Calculated properties

formula	symmetry	system	method	remark	calculated energy gap [eV]	measured
hexagonal BN	-	+2.4% uniaxial strain along [11-20]	GW (G₀W₀@PBE)	-	5.00	unstrained BN (P63/mmc): optical gap 5.96 eV (deep-UV photoluminescence)
MgSiO3	C2/m	+3% biaxial strain in the (001) plane	PBEsol	-	4.08	unstrained MgSiO3 (enstatite, Pbca): band gap 8.8 eV (300 K, normal-incidence specular reflectance)
beta-H2NiO2	-	-0.75% biaxial strain in the (0001) plane	vdW-DF-C09	-	0.84	unstrained H2NiO2 (P-3m1): band gap 3.5 eV (powder, UV-Vis diffuse reflectance edge)
Li8HfO6	R-3	+3% biaxial strain in the (0001) plane, other dimensions held	AM05	-	5.23	-
Cs2CuAsCl6	Fm-3m	-	HSE06	-	1.57	-
Pb2LaTaO6	C2/m	-	HSE06@PBE	-	2.89	-
InBSb2	P-4m2	-	HSE06	-	0.00	-
oldhamite (CaS)	-	+4.5% shear strain between [110] and [001]	GW (G₀W₀@PBE)	-	4.05	unstrained CaS (Fm-3m): band gap 4.43 eV (roughly, an indirect gap between Γ and X, at an unstated temperature)
W3TeO12	Amm2	-	PBE	-	1.41	-
ZrSSe	P3m1	-	PBE+D3(BJ)	-	0.41	ZrSSe (alloy, P-3m1): band gap 1.32 eV (optical absorption)
W2C	P-31m	+2.4% biaxial strain in the (10-10) plane, other dimensions held	r²SCAN	-	0.00	unstrained W2C (hexagonal): band gap 0 eV (a metal, no gap)
Ga2TeSe	P3m1	-	HSE06@PBE	-	0.92	GaTe0.5Se0.5 (alloy, monoclinic, C2/m): band gap 1.8 eV (nanostructure, photoluminescence)
alpha-WO3	P4/nmm	-4.5% biaxial strain in the (110) plane	PBE	-	0.64	unstrained WO3 (P21/c): band gap 2.7 eV
ordered AlTe0.25Se0.25S0.5	P3m1	-	PBEsol+D3	doubtful: the gap is so narrow that the bands may be crossed or inverted	0.10	-
ordered In0.5Ga0.25Al0.25P	P3m1	-	r²SCAN	-	1.04	In0.5Ga0.25Al0.25P (alloy, F-43m): band gap 2.25 eV (disordered alloy, at direct-indirect crossover composition)
cubic LaAlO3	-	-3% uniaxial strain along [111]	PBE	-	3.39	unstrained LaAlO3 (R-3c): band gap 5.6 eV (single crystal, optical measurement)
WSSe	P-6m2	-2.4% biaxial strain in the (0001) plane	GFN1-xTB (tight binding)	-	0.96	WSSe (P3m1): optical gap 1.9 eV (film, 1 layer, 0 K, photoluminescence)
WVS4	P-6m2	-0.5% biaxial strain in the (0001) plane	PBE+D3(BJ)	-	0.00	-
HfGe2SiO8	Immm	-	HSE06@PBE	-	3.77	-
Ce2Co2AlAs	P4mm	-	RPBE	-	0.00	-
tetragonal PbTiO3	P4mm	-	optB88-vdW	-	1.64	-
SnGeTe2	R-3m	+2.4% biaxial strain in the (0001) plane	PBE0	-	0.00	-
Y3LuO6	R3	+1.2% biaxial strain in the (0001) plane	WC	-	4.23	-
cubic Ca2Sn	-	-	HSE06	-	1.05	Ca2Sn (PbCl2 type, Pnma): band gap 0.9 eV
YAl3O6	R3	-	LDA	-	5.00	-
inverse perovskite Ti3AlN	-	at 1.5 GPa	PBE0	-	0.00	-
ZrTi2N3	I4/mmm	-4.5% uniaxial strain along [100]	PBE	-	0.00	-
Cr2MoO9	Cmmm	-	PBE	-	0.00	-
bromellite (BeO)	-	-1% biaxial strain in the (0001) plane	PBE	-	7.80	unstrained BeO (P63mc): band gap 10.59 eV (ground-state structure, not zinc-blende)
α-berlinite (AlPO4)	-	at 15 GPa	HSE06	-	8.10	AlPO4 (phase not stated) at ambient pressure: optical gap 8.1 eV
Hf2ZrWC4	C2/m	-1.5% biaxial strain in the (100) plane	PBE	-	0.00	-
InAl2N3	Cmc2_1	+2% biaxial strain in the (001) plane	LDA (VWN)	-	2.02	-